Simulation summary

r²SCAN gives Al3 Au1 Cu1 Ni1 Y3 [P-6, hexagonal] a density ρ of 6.351 g/cm^3, an average nearest-neighbor distance of 2.726 Å, a lattice constant a of 7.062 Å, a unit-cell parameter c of 4.037 Å and a mean bond length between the Au site and its 9 nearest neighbours of 2.923 Å. When FeB (Pnma) is measured, the density is 6.75 g/cm³ and a = 5.51, b = 2.95, c = 4.06 Å (powder, room-temperature XRD, on the paper's own axes). r²SCAN predicts that β-FeB [Pnma, orthorhombic] has a density ρ of 6.793 g/cm^3, an average nearest-neighbor distance of 1.956 Å, a lattice constant a of 5.484 Å, a b of 2.919 Å, a unit-cell parameter c of 4.072 Å and a mean bond length between the Fe site and its 7 nearest neighbours of 2.165 Å. GGA-PBEsol predicts that Mg1 Pb1 S3 Se1 Sn2 [Pm, monoclinic] has a density ρ of 5.618 g/cm^3, an average nearest-neighbor distance of 2.734 Å, a lattice constant a of 6.988 Å, a b of 4.051 Å, a unit-cell parameter c of 7.092 Å and a lattice angle β of the conventional cell of 108.5 deg. r²SCAN gives As1 Ga3 In1 Sb3 [Cm, monoclinic] a density ρ of 5.505 g/cm^3, an average nearest-neighbor distance of 2.590 Å, a lattice constant a of 14.41 Å, a b of 4.328 Å, a unit-cell parameter c of 7.505 Å and a lattice angle β of the conventional cell of 99.97 deg. r²SCAN predicts that Ge1 Pd5 Si4 [P4/mmm, tetragonal] has a density ρ of 8.201 g/cm^3, an average nearest-neighbor distance of 2.594 Å, a lattice constant a of 2.979 Å, a unit-cell parameter c of 16.36 Å and a mean distance between the Pd site and its first-shell neighbors of 2.791 Å. r²SCAN gives silver lithium cadmium oxide (AgLiCdO2) [C2/m, monoclinic] a density ρ of 6.692 g/cm^3, an average nearest-neighbor distance of 2.024 Å, a lattice constant a of 11.41 Å, a b of 3.371 Å, a unit-cell parameter c of 6.692 Å and a lattice angle β of the conventional cell of 91.95 deg. r²SCAN predicts that antiperovskite Ca3AuN (-2.4% [001] uniaxial strain) has a density ρ of 5.026 g/cm^3, an average nearest-neighbor distance of 2.577 Å, a shortest Ca–neighbor distance in the first coordination shell of 2.345 Å, a d_max from Ca to its first coordination shell of 2.415 Å and a mean strain normal to the load axis of 0.501 %. GGA-PBEsol gives MoCu3 [Pmmn] a density ρ of 9.591 g/cm^3, an average nearest-neighbor distance of 2.516 Å, a lattice constant a of 4.182 Å, a b of 5.398 Å, a unit-cell parameter c of 4.396 Å and a mean bond length between the Cu site and its 12 nearest neighbours of 2.598 Å. r²SCAN gives the Mo-Pd compound MoPd2 [Immm, orthorhombic] a density ρ of 11.51 g/cm^3, an average nearest-neighbor distance of 2.727 Å, a lattice constant a of 2.743 Å, a b of 3.956 Å, a unit-cell parameter c of 8.215 Å and a mean bond length between the Mo site and its 12 nearest neighbours of 2.758 Å. GGA-PBEsol predicts that cadmium mercury manganese sulfide (Cd2HgMnS4) [R3m, rhombohedral] (remark: not the ground state) has a density ρ of 5.293 g/cm^3, an average nearest-neighbor distance of 2.466 Å, a lattice constant a of 4.080 Å, a unit-cell parameter c of 39.73 Å and a mean bond length between the Mn site and its 4 nearest neighbours of 2.418 Å. r²SCAN gives As2 Ga4 In1 N2 Sb1 [Cm, monoclinic] a density ρ of 5.908 g/cm^3, an average nearest-neighbor distance of 2.151 Å, a lattice constant a of 12.68 Å, a b of 3.793 Å, a unit-cell parameter c of 9.372 Å and a lattice angle β of the conventional cell of 120.1 deg. r²SCAN predicts that scandium yttrium oxide (ScYO4) [Cm, monoclinic] has a density ρ of 4.672 g/cm^3, an average nearest-neighbor distance of 1.920 Å, a lattice constant a of 6.687 Å, a b of 3.558 Å, a unit-cell parameter c of 5.945 Å and a lattice angle β of the conventional cell of 96.06 deg. r²SCAN predicts that zirconium zinc phosphide (Zr6Zn2P) [P-62m, hexagonal] has a density ρ of 6.587 g/cm^3, an average nearest-neighbor distance of 2.791 Å, a lattice constant a of 7.437 Å, a unit-cell parameter c of 3.731 Å and a mean bond length between the Zn site and its 9 nearest neighbours of 2.899 Å. r²SCAN gives cesium potassium indium iodide (Cs2KInI4) [P2/m, monoclinic] a density ρ of 3.783 g/cm^3, an average nearest-neighbor distance of 3.638 Å, a lattice constant a of 9.064 Å, a b of 5.223 Å, a unit-cell parameter c of 9.109 Å and a lattice angle β of the conventional cell of 109.3 deg. r²SCAN predicts that the Sc-Pd-Zn compound Sc2PdZn [P4/mmm, tetragonal] has a density ρ of 5.986 g/cm^3, an average nearest-neighbor distance of 2.860 Å and an average nearest-neighbor distance around Pd (CN = 8) of 2.853 Å. r²SCAN gives aluminum vanadium germanide (AlVGe) [P4/nmm, tetragonal] a density ρ of 5.427 g/cm^3, an average nearest-neighbor distance of 2.551 Å, a lattice constant a of 3.854 Å, a unit-cell parameter c of 6.202 Å and a mean bond length between the Al site and its 9 nearest neighbours of 2.701 Å. In experiments on ZnSe (cubic, F-43m), the density is 5.266 g/cm³ (300 K). r2SCAN+D3(BJ) predicts that zinc selenide (ZnSe) [P6_222, hexagonal] has a density ρ of 5.923 g/cm^3, an average nearest-neighbor distance of 2.479 Å, a lattice constant a of 3.938 Å, a unit-cell parameter c of 9.041 Å and a mean bond length between the Zn site and its 2 nearest neighbours of 2.479 Å. GGA-PBEsol gives Rb4Sn3GeSb2Bi2 [Cm] a density ρ of 5.258 g/cm^3, an average nearest-neighbor distance of 3.133 Å, a lattice constant a of 27.98 Å, a b of 4.417 Å, a unit-cell parameter c of 7.606 Å and a lattice angle β of the conventional cell of 105.7 deg. r²SCAN predicts that the Ni-Au-In compound Ni2AuIn [P4/mmm, tetragonal] has a density ρ of 12.37 g/cm^3, an average nearest-neighbor distance of 2.689 Å, a lattice constant a of 4.011 Å, a unit-cell parameter c of 3.582 Å and a mean bond length between the Ni site and its 12 nearest neighbours of 2.738 Å. GGA-PBEsol predicts that Lu2RhNi [P4/mmm] has a density ρ of 12.01 g/cm^3, an average nearest-neighbor distance of 2.836 Å, a lattice constant a of 3.257 Å, a unit-cell parameter c of 6.666 Å and a mean bond length between the Lu site and its 8 nearest neighbours of 2.843 Å. r²SCAN predicts that lithium thallium iodide (LiTlI2) [Cmcm, orthorhombic] has a density ρ of 5.184 g/cm^3, an average nearest-neighbor distance of 2.948 Å, a lattice constant a of 4.619 Å, a b of 15.65 Å, a unit-cell parameter c of 8.243 Å and a mean bond length between the I site and its 2 nearest neighbours of 2.757 Å. r²SCAN predicts that Co3 Fe1 N2 Ni2 Zn2 [Fmmm, orthorhombic] has a density ρ of 8.021 g/cm^3, an average nearest-neighbor distance of 2.026 Å, a lattice constant a of 7.468 Å, a b of 7.504 Å, a unit-cell parameter c of 7.519 Å and an average nearest-neighbor distance around Fe (CN = 2) of 1.901 Å. r²SCAN gives As1 Au2 O8 P1 Sr2 [Amm2, orthorhombic] a density ρ of 6.454 g/cm^3, an average nearest-neighbor distance of 1.811 Å, a lattice constant a of 6.706 Å, a b of 6.204 Å, a unit-cell parameter c of 9.932 Å and a mean distance between the Au site and its first-shell neighbors of 2.341 Å. r²SCAN gives copper zirconium phosphide (Cu2ZrP2) [P-3m1, trigonal] a density ρ of 6.042 g/cm^3, an average nearest-neighbor distance of 2.374 Å, a lattice constant a of 3.800 Å, a unit-cell parameter c of 6.160 Å and a mean bond length between the P site and its 7 nearest neighbours of 2.476 Å. r²SCAN predicts that vanadium niobium silicide (V2NbSi2) [P4/mbm, tetragonal] has a density ρ of 5.963 g/cm^3, an average nearest-neighbor distance of 2.462 Å, a lattice constant a of 6.582 Å, a unit-cell parameter c of 3.226 Å and a mean bond length between the V site and its 6 nearest neighbours of 2.528 Å. r²SCAN gives C1 N2 Zn1 [C2/m, monoclinic] a density ρ of 4.120 g/cm^3, an average nearest-neighbor distance of 1.465 Å and an average nearest-neighbor distance around Zn (CN = 6) of 2.175 Å. r²SCAN gives Ga4NPSbAs [I-4] a density ρ of 5.458 g/cm^3, an average nearest-neighbor distance of 2.182 Å, a lattice constant a of 5.464 Å, a unit-cell parameter c of 10.61 Å and a mean distance between the Ga site and its first-shell neighbors of 2.001 Å. r²SCAN predicts that the Ca-Cu-Au compound CaCu2Au3 [P6/mmm, hexagonal] has a density ρ of 11.39 g/cm^3, an average nearest-neighbor distance of 2.716 Å, a lattice constant a of 5.550 Å, a unit-cell parameter c of 4.143 Å and a mean bond length between the Au site and its 8 nearest neighbours of 2.697 Å. HSE06 predicts that cesium rubidium sodium sulfide (CsRbNa2S2) [P4mm, tetragonal] has a density ρ of 3.103 g/cm^3, an average nearest-neighbor distance of 3.058 Å, a lattice constant a of 4.759 Å, a unit-cell parameter c of 7.760 Å and a mean bond length between the Na site and its 4 nearest neighbours of 2.833 Å. GGA-PBEsol predicts that C2 Hf1 Mo3 N2 [P-3m1, trigonal] has a density ρ of 10.23 g/cm^3, an average nearest-neighbor distance of 2.179 Å, a lattice constant a of 2.916 Å, a unit-cell parameter c of 11.43 Å and a mean bond length between the Hf site and its 6 nearest neighbours of 2.328 Å. r²SCAN gives CsSbTeO6 [P312] a density ρ of 4.841 g/cm^3, an average nearest-neighbor distance of 2.076 Å, a lattice constant a of 5.261 Å, a unit-cell parameter c of 6.843 Å and a mean bond length between the Sb site and its 6 nearest neighbours of 2.001 Å. r²SCAN gives Cl1 Cu2 I3 Zn1 [Cm, monoclinic] a density ρ of 4.982 g/cm^3, an average nearest-neighbor distance of 2.461 Å, a lattice constant a of 8.502 Å, a b of 8.268 Å, a unit-cell parameter c of 5.776 Å and a lattice angle β of the conventional cell of 92.19 deg.